CsAuO in I4/mmm
functional: DFT-PBE
ρ_calc: 6.75 g/cm³
energy above the convex hull of competing phases: -74 meV atom⁻¹
cohesive energy of the solid: 3.15 eV/atom
experimental value: CsAuO (tetragonal, KAgO type, I-4): density = 7.26 g/cm³ (directly measured density)

LiMgPt2 in P4/mmm, spin-restricted
functional: DFT-r2SCAN
ΔHf: -0.74 eV/atom

Fe3F8 in Cmmm
functional: r2SCAN+U
ΔHf: -2.54 eV/atom

NaBiO3 in Fd-3m
functional: DFT-r2SCAN
volume per atom: 15.5 A^3/atom
experimental value: NaBiO3 (R-3): volume = 14.31 Å³/atom (diffraction)

Nb4C3 in Pm-3m
functional: DFT-r2SCAN
ΔHf: -0.50 eV/atom

Yb2O3 in R-3c
functional: the Hubbard-I limit (on PBEsol, with multiplets scaled to measurement)
valency of the lanthanide ion within Hubbard-I: 3
CT energy (filled bands → 4f): 4.2 eV

RhAl3 in Pm-3m
functional: DFT-PBE
total magnetic moment per atom: 0.00 μB per atom

MnFeB in C2/m
functional: DFT-r2SCAN
ρ_calc: 7.14 g/cm³
energy above the convex hull of competing phases: 87 meV atom⁻¹
cohesive energy of the solid: 4.92 eV/atom
N(EF): 0.39 per eV per atom

K2AsH in Cmcm
functional: r2SCAN+rVV10
total magnetic moment per atom: 0.00 μB per atom

AgScSe2 in P63mc
functional: r2SCAN+rVV10
total magnetic moment per atom: 0.00 μB per atom

Ni2Au7Ga3 in P4/mmm
functional: DFT-r2SCAN
volume per atom: 15.5 A^3/atom

Ti3Ir in Cccm, spin-restricted
functional: DFT-PBE
ΔHf: -0.57 eV/atom

SmCrO4 in I41/amd
functional: r2SCAN+U
volume per atom: 13.9 A^3/atom
experimental value: volume = 13.88 Å³/atom (diffraction)

SrSb in R-3m
functional: DFT-r2SCAN
ρ_calc: 4.66 g/cm³
energy above the convex hull of competing phases: 78 meV atom⁻¹
cohesive energy of the solid: 3.26 eV/atom
N(EF): 0.73 per eV per atom

Fe2O3·5H2O in C2
functional: r2SCAN+rVV10
maximum local moment m_max: 3.61 μ_B
Js: 0.00 T
energetic preference for ferromagnetism over the lowest-lying alternative ordering: -303 meV per magnetic atom

BiSbS2F2 in P21
functional: r2SCAN+D4
ρ_calc: 5.70 g/cm³
energy above the convex hull of competing phases: 88 meV atom⁻¹